compound & symmetry & case & method & remark & result & measured \\
\hline
monoclinic VMoSi$_4$ & C2/m & fixed TaMoSi$_4$ cell & DFT-HSE06 & - & computed energy band gap 0.00 eV & - \\
rhombohedral Zr$_3$TaC$_2$N$_2$ & R$\bar{3}$m & - & DFT-HSE06 & - & lowest optical phonon frequency at Γ (imaginary shown as negative) 116.2 cm^-1 & - \\
rhombohedral Ta$_2$W$_3$Mn & R$\bar{3}$m & - & DFT-HSE06 & doubtful; without LO-TO splitting & top zone-centre optical mode 366 cm^-1 & - \\
orthorhombic Hf$_2$Sb & Fmmm & - & optPBE-vdW & - & average DOS within approximately ±0.4 eV of the Fermi level 0.686 states/eV per atom & - \\
rhombohedral V$_3$Mo$_2$ & R$\bar{3}$m & -1.5% uniaxial deformation along [0001] & DFT-r2SCAN & without LO-TO splitting & top zone-centre optical mode 278 cm^-1 & - \\
rhombohedral NaCoF$_6$ & R$\bar{3}$ & - & LDA+U & - & max. atomic spin moment m$_s$ 1.396 μ_B & - \\
Nb2TaVC2 & Cm & - & DFT-PBEsol & - & ⟨d⟩ from the Nb site to its 3 NNs 2.177 Å & - \\
BC8 silicon & - & pressurized to 4.5 GPa & DFT-PBEsol & - & computed energy band gap 0.00 eV & Si (Ia-3) at ambient pressure: band gap 0.03 eV (far-infrared transmission) \\
Ti2NbAu & Fm-3m & - & DFT-PBEsol & - & bulk modulus 164 GPa & - \\
tetragonal Zr$_2$TiAu & P4/mmm & under biaxial strain of -1.6% in the (100) plane & DFT-r2SCAN & - & lowest optical phonon frequency at Γ (imaginary shown as negative) 90.11 cm^-1 & - \\
monoclinic BAl$_4$Sb$_5$ & Cm & - & PET-OMat-S+D3(BJ) (machine-learned potential) & - & Hill-averaged shear modulus G$_H$ 31.49 GPa; VRH Young's modulus 80.40 GPa; Poisson's ratio (Hill) 0.277; hardness (Vickers, empirical estimate) 4.754 GPa; longitudinal wave velocity of the polycrystalline aggregate 4.743 km s⁻¹; S-wave velocity of the polycrystalline material 2.635 km s⁻¹ & - \\
cubic NaLiTe & F$\bar{4}$3m & - & RPA@r²SCAN & - & formation energy -1.14 eV/atom & - \\
MoRu7 & P-6m2 & - & r²SCAN+D3(BJ) & - & average DOS within approximately ±0.2 eV of the Fermi level 0.833 states/eV per atom & - \\
trigonal MgZn$_7$S$_5$Se$_3$ & P3m1 & - & AM05 & - & conduction-band effective mass 0.15 m0 & - \\
rhombohedral ordered Ge$_{0.8}$Sn$_{0.2}$ & R3m & - & GFN1-xTB (tight binding) & without LO-TO splitting & top zone-centre optical mode 248 cm^-1 & - \\
cubic ZrRhNiIn & F$\bar{4}$3m & - & r²SCAN-L & - & average DOS within approximately ±0.2 eV of the Fermi level 0.770 states/eV per atom; avg. Fermi velocity v$_F$ 3.711 10⁵ m/s & - \\
Li3Sb & Fm-3m & - & WC & - & formation energy -0.66 eV/atom & - \\
SnSi4C5 & I-4 & - & PET-OMAD-S (machine-learned potential) & - & formation energy -0.03 eV/atom & - \\
ZrW2S5Se & Cm & at 3 GPa & r²SCAN+rVV10 & - & lowest optical phonon frequency at Γ (imaginary shown as negative) 56.04 cm^-1 & - \\
L12 TiIr$_3$ & - & under biaxial strain of -2% in the (111) plane & DFT-r2SCAN & without LO-TO splitting & top zone-centre optical mode 242 cm^-1 & - \\
triclinic Ge$_3$PO$_4$F$_3$ & P1 & - & DFT-PBEsol & doubtful & length of lattice vector a 4.565 Å; b-axis lattice constant 6.873 Å; cell length c 6.952 Å & - \\
VZn5 & Cmmm & - & DFT-PBEsol & - & lowest optical phonon frequency at Γ (imaginary shown as negative) 122.5 cm^-1 & - \\
monoclinic Ca$_2$In$_3$Sn & Cm & - & DFT-PBEsol & - & lowest optical phonon frequency at Γ (imaginary shown as negative) 41.34 cm^-1; λ 0.583; mean free path l$_e$ of conduction electrons at room temperature 5.026 nm & - \\
Fe2CoSi & F-43m & on the lattice of Fe2CoGe & AM05 & - & average DOS within approximately ±0.2 eV of the Fermi level 0.477 states/eV per atom; avg. Fermi velocity v$_F$ 3.591 10⁵ m/s; degree of spin polarisation around E$_F$ 33.67 %; max. atomic spin moment m$_s$ 2.633 μ_B & - \\
trigonal ordered CdS$_{0.25}$Te$_{0.75}$ & P3m1 & - & MS1 & - & computed E$_g$^dir 0.608 eV & - \\
InPO4 & Cmmm & - & TASK & - & computed E$_g$^dir 2.913 eV & - \\
trigonal AlPSiS & P3m1 & - & rev-vdW-DF2 & - & computed E$_g$^dir 1.980 eV & - \\
monoclinic Mg$_6$Hf$_2$ZrIn$_3$ & C2/m & pressurized to 4 GPa & DFT-r2SCAN & - & first-shell Hf bond distance (max.) 3.072 Å; change in cell volume -4.901 % & - \\
c-boron arsenide & - & - & r²SCAN+D4 & - & computed E$_g$^dir 3.451 eV & smallest direct gap 4.12 eV (zinc blende, 300 K, spectroscopic ellipsometry) \\
rhombohedral Sc$_2$AlGaN$_4$ & R3m & - & PET-OMat-S (machine-learned potential) & - & Hill-averaged shear modulus G$_H$ 123.7 GPa; VRH Young's modulus 308.4 GPa; elastic stiffness constant C$_{11}$ 404.8 GPa; elastic stiffness constant C$_{12}$ 120.1 GPa; elastic stiffness constant C$_{13}$ 82.59 GPa; elastic stiffness constant C$_{33}$ 445.7 GPa & - \\
MnP-type PdSi & Pnma & - & HSE03 & - & average DOS within approximately ±0.2 eV of the Fermi level 0.212 states/eV per atom & - \\
VRu5 & Cmmm & - & MACE-MPA-0 (machine-learned potential) & - & lowest optical phonon frequency at Γ (imaginary shown as negative) 112.0 cm^-1 & - \\